Task: estimate the MACE-MPA-0 (machine-learned potential) result for ZnCdAs4 (space group P2/m).
Answer: average volume per atom 21.7 Å3/atom

Task: estimate the r²SCAN+rVV10 result for Cd6Se5Te (space group P3m1).
Answer: average volume per atom 29.4 Å3/atom

When unstrained Cu (Fm-3m) is measured, the volume is 11.81 Å³/atom (diffraction).
Task: estimate the MEAM (force field) result for Cu (+2% uniaxial deformation along [001]).
Answer: average volume per atom 11.8 Å3/atom

Task: estimate the r²SCAN result for Mg2Bi3As (space group C2).
Answer: average volume per atom 30.9 Å3/atom

In experiments on unstrained ZnS (4-layer polytype, P63mc), the volume is 19.81 Å³/atom (diffraction).
Q: What does PET-MAD-S 1.6 (machine-learned potential) give for 4H-ZnS (-2% uniaxial deformation along [11-20])?
A: The average volume per atom is 19.4 Å3/atom.

Q: What does r²SCAN give for Al7PSb6 (space group I-4m2)?
A: The average volume per atom is 28.0 Å3/atom.

Task: estimate the PET-OMAD-S (machine-learned potential) result for Ga7P3Bi2Sb2 (space group R3m).
Answer: average volume per atom 25.5 Å3/atom

Task: estimate the PET-MAD-S 1.6 (machine-learned potential) result for Mg2ZnCd3Se3Te3 (space group Cm).
Answer: average volume per atom 30.1 Å3/atom

Task: estimate the LDA result for VMoGe4 (space group Cmmm).
Answer: average volume per atom 14.4 Å3/atom

Q: What does r²SCAN+rVV10 give for VPbO2 (space group R-3m)?
A: The average volume per atom is 14.3 Å3/atom.

Task: estimate the r²SCAN result for HfWZr2C4 (space group Pmmm).
Answer: average volume per atom 12.1 Å3/atom

Q: What does r²SCAN-L give for RuGa2Al6 (space group P-62m)?
A: The average volume per atom is 15.9 Å3/atom.

Q: What does vdW-DF2 give for SnGe3 (space group R3m)?
A: The average volume per atom is 29.9 Å3/atom.

Q: What does LDA give for CsK3AuCl3 (space group Pm-3m) ((111) in-plane biaxial strain of -1.5%)?
A: The average volume per atom is 32.3 Å3/atom.

Task: estimate the PBEsol result for Rb4Au4Se2TeS (space group Imm2) (at 4 GPa).
Answer: average volume per atom 27.1 Å3/atom

Task: estimate the MS1 result for K2PdH6 (space group Fm-3m).
Answer: average volume per atom 15.3 Å3/atom